r2SCAN run on B4P2AsSb in P-4m2 finished: conduction-band effective mass = 0.30 m0
EAM (force field) run on tetragonal FeMgPt2 in No. 123, (001)-plane biaxial strain: -0.5% (remark: doubtful: it relaxed to a cell whose proportions differ from the given one's by over 8%) finished: lowest q = 0 optical phonon frequency ν_opt (minus sign if imaginary) = 68.24 cm⁻¹
LDA run on tetragonal Br2CsF2Rb in No. 107, under 4 GPa pressure finished: atomic volume = 23.8 Å³ per atom
HISS run on rhombohedral PbSnTe2 in No. 160, +1.2% strain applied along the [1-100] axis (remark: without LO-TO splitting) finished: highest phonon wavenumber at q = 0 (without LO–TO splitting) = 145 cm⁻¹; vs experimental value: unstrained Pb0.5Sn0.5Te (alloy, cubic rocksalt, Fm-3m): highest zone-centre phonon 29.04 cm⁻¹ (5 K, inelastic neutron scattering)